Simulation summary

[PET-OMAD-S (machine-learned potential)] RuPdAs (F4̄3m): volume = 15.6 A^3/atom
[HSE06] NaBa₂O₆At (Fm3̄m): volume = 15.3 A^3/atom
[r2SCAN+D3(BJ)] Sb6SeTe8 (C2/m): volume = 32.2 A^3/atom
[r2SCAN+D3(BJ)] PdNb₂S₄Se₂ (C2/m): volume = 20.1 A^3/atom
[MACE-MPA-0 (machine-learned potential)] KNa₅As₂ (Immm): volume = 31.5 A^3/atom
[r2SCAN+rVV10] ZrSnPtSe₄S₂ (Cm): volume = 23.8 A^3/atom
[LDA] SrH₂S₂ (P3̄m1): volume = 19.7 A^3/atom
[HSE06] TiSiC₂ (Pmc2₁): volume = 11.3 A^3/atom
[PBEsol] FeRhS₄ (P2₁/c): volume = 13.7 A^3/atom
[r2SCAN] SrRhBi (P21/m): volume = 30.1 A^3/atom
[optB88-vdW] Ca₂PF (Pmmn): volume = 21.4 A^3/atom
[r2SCAN] Ti₂NbGe (P2₁/m): volume = 16.3 A^3/atom
[PBEsol] MoCoNi₂ (Cmcm): volume = 11.3 A^3/atom
[PBEsol] CaTaN2 (R-3m): volume = 11.8 A^3/atom
[r2SCAN] Cd₅Se₄Te (I4̄): volume = 30.0 A^3/atom
[PBEsol+U] BaSrZrTiO₆ (F4̄3m): volume = 13.4 A^3/atom
[MACE-MPA-0 (machine-learned potential)] Ta₅Mo₄Co (P4/mmm): volume = 16.4 A^3/atom
[HSEsol] tetragonal KN3 (I4/mcm): volume = 16.1 A^3/atom; vs experiment: volume 16.62 Å³/atom (diffraction)
[rMS-RPBEl] Ga₃AlP₂NAs (Pm): volume = 18.8 A^3/atom
[r2SCAN] Mg₂AlGa₃Te₈ (C2): volume = 32.7 A^3/atom
[PET-OMat-S (machine-learned potential)] MgYRh₂SnSi (C2/m): volume = 18.6 A^3/atom
[PBEsol] CeNbO4 (I41/a): volume = 13.2 A^3/atom; vs experiment: CeNbO4 (C2/c): volume 13.54 Å³/atom (100 K, diffraction)
[rev-vdW-DF2] HfZrTiS₄Se₂ (Cm): volume = 22.1 A^3/atom
[rev-vdW-DF2] Os3O6Br5Cl (Fmm2) (remark: doubtful: it relaxed to a cell whose proportions differ from the given one's by over 8%): volume = 20.6 A^3/atom
[SevenNet-0 (machine-learned potential)] chromium(II) bromide (P4₂/mnm): volume = 29.7 A^3/atom
[PBEsol] MgCd₃Hg₄Se₈ (C2): volume = 25.5 A^3/atom
[PBEsol+D3] ZnSe (Cmc21): volume = 21.7 A^3/atom; vs experiment: ZnSe (F-43m): volume 22.76 Å³/atom (diffraction)
[PET-MAD-S 1.6 (machine-learned potential)] V₈In (C2/m): volume = 14.4 A^3/atom
[PET-OMAD-S (machine-learned potential)] Zr3CuN (Cmcm): volume = 16.1 A^3/atom
[MACE-MPA-0 (machine-learned potential)] Mg₂HfTiP₄ (P1̄): volume = 17.9 A^3/atom
[r2SCAN+rVV10] Rh₂Si (Pnma): volume = 13.0 A^3/atom
[MACE-MPA-0 (machine-learned potential)] Mo₃GeSi₅ (Imm2): volume = 13.8 A^3/atom